DFT results

Formula & Space group & Case & Functional & Remark & Result & measured \\
\hline
orthorhombic intermetallic ZnNi$_{5}$ & #65 & ε_[100] = +1.5%, uniaxial & PBEsol & - & density of states N(E) averaged over approximately E$_{F}$ ± 0.2 eV 1.252 states/eV per atom; spin polarization near the Fermi level -59.65 %; maximum spin magnetic moment on a single atom 0.438 Bohr magnetons; energy difference ΔE with respect to the unstrained lattice 1.212 meV per atom; uniaxial stress σ (positive in tension) 2.340 GPa & - \\
monoclinic C$_{5}$H$_{13}$Cl$_{3}$N$_{2}$Zn & #4 & - & HSE06+D3 & - & volume 11 Å^3/atom & volume 11.21 Å³/atom (293 K, diffraction) \\
W3Se4Te2 & P3m1 & at 3 GPa & r²SCAN+D3(BJ) & - & lattice parameter a 3.336 angstrom; unit-cell parameter c 20.04 angstrom; volumetric mass density 9.656 g/cc; average nearest-neighbor distance ⟨d$_{NN}$⟩ 2.584 angstrom; average distance from the W site to its 6 nearest neighbors 2.584 angstrom & - \\
CdHg5S5Se & P3m1 & - & PBEsol & - & lattice parameter a 4.188 angstrom; unit-cell parameter c 20.52 angstrom; volumetric mass density 7.216 g/cc; average nearest-neighbor distance ⟨d$_{NN}$⟩ 2.554 angstrom & - \\
tetragonal intermetallic Sc$_{3}$Cu$_{2}$Li & #123 & - & LDA & - & ΔE$_{f}$ -0.1 eV per atom & - \\
Hf2InN & R-3m & - & PET-OMat-S (machine-learned potential) & without LO-TO splitting & highest-frequency Γ mode without LO–TO splitting 517 cm-1 & - \\
monoclinic intermetallic Mo$_{5}$Cr & #12 & - & PBEsol & - & volume 15 Å^3/atom & - \\
tetragonal iron cadmium germanide (Fe$_{4}$Cd$_{3}$Ge) & #123 & - & PBEsol & - & magnetic moment 0.9 Bohr magnetons per atom & - \\
rhombohedral vanadium manganese selenide (VMn$_{3}$Se$_{6}$) & #148 & (0001) plane strained biaxially by +1.6% & PBEsol+DMFT & - & calculated band gap E$_{g}$ 0.0 eV & - \\
CsHgInCl6 & P312 & - & r2SCAN & - & volume 35 Å^3/atom & - \\
cubic intermetallic V$_{6}$PdPt & #200 & - & MACE-MPA-0 (machine-learned potential) & - & VRH shear modulus G 74.65 GPa; E$_{VRH}$ 196.5 GPa; stiffness matrix element C11 289.9 GPa; stiffness matrix element C12 122.3 GPa; stiffness matrix element C44 69.09 GPa; Poisson's ratio (Voigt–Reuss–Hill average) 0.316 & - \\
trigonal Ce$_{2}$CN$_{2}$O$_{2}$ & #164 & cell parameters taken from Sm$_{2}$CN$_{2}$O$_{2}$ & HSE06 & - & maximum spin magnetic moment on a single atom 0.920 Bohr magnetons & - \\